Within PBEsol, Ni2CuSn (Fm-3m) is found to have a density of states within about 0.4 eV of the Fermi level of 0.582 states/eV per atom.

Within Stillinger-Weber (force field), Hg4S2SeTe (P3m1, #156) is found to have a shear modulus (Hill average) of 17.96 GPa, a Young's modulus (Hill average) of 48.56 GPa, an elastic constant C11 of 76.49 GPa, an elastic constant C12 of 43.17 GPa, an elastic constant C13 of 41.09 GPa and an elastic constant C33 of 88.13 GPa.

IrIn6Si2O8 (Fm-3m, #225) (-3.6% (001) biaxial strain) was studied in PBE (remark: doubtful), where its density of states within about 0.4 eV of the Fermi level equals 0.138 states/eV per atom.

Within LAK, ordered Sn0.25Ge0.75 (P3m1, #156) is found to have a calculated band gap of 0.0 eV.

Within optB88-vdW, WMoSeTe3 (P3m1) is found to have a calculated smallest direct gap of 0.648 eV.

Within r2SCAN, PtCoNi6 (P4/mmm, #123) (remark: doubtful: it includes the strain energy of another functional's geometry) is found to have a formation energy of 0.0 eV per atom.

thallium arsenic selenide (Tl3AsSe3) (R3m, #160) (1 GPa) was studied in r2SCAN, where its change in volume equals -4.391 %.

A sheet of ReMoS2Se2 was studied in PBE, where its work function equals 4.4 eV.

Within PBEsol, InAl5 (C2/m, #12) is found to have a density of 3.873 g/cm³, a mean distance to the nearest neighbour of 2.834 Å, a lattice constant b of 2.968 Å, a lattice constant c of 6.069 Å, a β of the conventional cell of 104.4 ° and a mean distance from the In site to its 12 nearest neighbours of 3.003 Å.

Within SevenNet-l3i5 (machine-learned potential), Ta4Ru2C3N3 (P-62m, #189) is found to have an elastic constant C44 of 55.02 GPa.

Cd4Zn4STe7 (Cm, #8) (-1% (100) biaxial strain) was studied in PBE, where its volume equals 31 Å³ per atom.

Within PBEsol, ScGe2NbO8 (I-4, #82) (uniaxially strained by -1% along [001]) is found to have a lattice constant a of 4.803 Å, a lattice constant c of 10.31 Å, a density of 5.742 g/cm³, a mean distance to the nearest neighbour of 1.831 Å, a shortest distance from Nb to its first shell of neighbours of 2.031 Å and a longest distance from Nb to its first shell of neighbours of 2.181 Å.

ordered In0.25Ga0.75Sb (P-4m2, #115) was studied in PET-MAD-S 1.6 (machine-learned potential), where its elastic constant C44 equals 33.86 GPa, its Poisson's ratio (Hill average) equals 0.263, its Vickers hardness (empirical estimate) equals 3.927 GPa, its longitudinal speed of sound in a polycrystal equals 3.820 km/s, its transverse speed of sound in a polycrystal equals 2.167 km/s and its elastic Debye temperature equals 229.8 K.

Within Stillinger-Weber (force field), Cd2Zn3SeTe4 (R3m, #160) (1.5 GPa) is found to have a volume of 28 Å³ per atom.

B4AlP4As (Imm2, #44) was studied in r2SCAN, where its calculated band gap equals 0.0 eV.

Within PBE, ordered Sc0.25In0.75N (Pm-3m, #221) (biaxially strained by -4.5% in the (001) plane, cell otherwise fixed) (remark: without LO-TO splitting) is found to have a highest zone-center phonon of 587 cm⁻¹.

Within PBEsol, α-zirconium is found to have a lowest optical phonon at the zone centre (negative if imaginary) of 66.33 cm⁻¹.

NbW3S8 (Cm, #8) (uniaxially strained by -2% along [010]) was studied in r²SCAN+D3(BJ), where its density of states within about 0.4 eV of the Fermi level equals 0.292 states/eV per atom, its energy relative to the unstrained cell equals 5.508 meV/atom and its uniaxial stress, positive in tension equals -4.755 GPa.

Within PBE, InGaAlP3 (Imm2, #44) (-1.5% (001) biaxial strain) is found to have a longest distance from Al to its first shell of neighbours of 2.389 Å and a strain normal to the (001) plane of 1.425 %.

Within PBE+D3(BJ), ordered In0.5Ga0.5N (P-4m2, #115) (uniaxially strained by +2% along [100]) is found to have a volume of 14 Å³ per atom.

Hf2ZrS5Te (P3m1) (+2.4% biaxial strain in the (0001) plane) was studied in PBE+D3(BJ), where its strain normal to the (0001) plane equals -1.138 %.

Within REBO (force field), a freestanding sheet of molybdenum disulfide (MoS2) (ε_biax = -0.8% in plane) (remark: without LO-TO splitting) is found to have a highest zone-center phonon of 504 cm⁻¹.

Within PBE, a freestanding sheet of Ge2PBr (ε_biax = +2.4% in plane) is found to have a calculated smallest direct gap of 1.229 eV.

TaWMo2C4 (P-6m2) (-3% uniaxial strain along [1-100]) was studied in PET-OMat-S (machine-learned potential), where its energy relative to the unstrained cell equals 4.750 meV/atom and its uniaxial stress, positive in tension equals -4.379 GPa.

WC-type molybdenum mononitride (P-6m2, #187) (+2.4% (0001) biaxial strain) was studied in vdW-DF-cx, where its volume equals 10 Å³ per atom. In experiments on unstrained MoN (P63mc), the volume is 10.01 Å³/atom (diffraction).

KLi6BiO6 (R-3m, #166) (uniaxially strained by +1.5% along [1-100]) was studied in PBE+D4, where its volume equals 11 Å³ per atom. Measurements on unstrained KLi6BiO6 (R-3m) find a volume of 10.65 Å³/atom (293 K, diffraction).

fluorite-type strontium fluoride was studied in HSE06, where its calculated band gap equals 8.8 eV.

CdZnSn2O6 (R3, #146) ([0001] axis strained by +2.25%, remaining dimensions unchanged) was studied in PBEsol, where its hole mass (harmonic mean over directions) equals 2.446 m_e, its energy relative to the unstrained cell equals 3.131 meV/atom and its uniaxial stress, positive in tension equals 3.933 GPa.

Within PBEsol, Ba2RuNbO6 (P4/mmm) is found to have a magnetic moment of 0.1 μB per atom.

alpha-aluminum was studied in LDA, where its density of states at the Fermi level equals 0.407 states/eV per atom, its mean Fermi velocity equals 14.39 10⁵ m/s, its shear modulus (Hill average) equals 30.23 GPa, its Young's modulus (Hill average) equals 81.04 GPa, its elastic constant C11 equals 119.8 GPa and its elastic constant C12 equals 66.99 GPa. Experimentally, it has a shear modulus of 26 GPa (typical value), a Young's modulus of 69 GPa (293 K), a C11 of 106.8 GPa (fcc, 298 K) and a C12 of 61 GPa (face-centred cubic, literature experiment).

Within PBE, ordered Mg0.5Cd0.5Te (I-42d, #122) (uniaxially strained by +1% along [001]) is found to have an energy relative to the unstrained cell of 0.233 meV/atom and a uniaxial stress, positive in tension of 0.229 GPa.

Within SevenNet-l3i5+D3(BJ) (machine-learned potential), 2H-tungsten disulfide (P6_3/mmc, #194) (uniaxially strained by -1.5% along [11-20]) is found to have an energy relative to the unstrained cell of 2.072 meV/atom and a uniaxial stress, positive in tension of -2.547 GPa.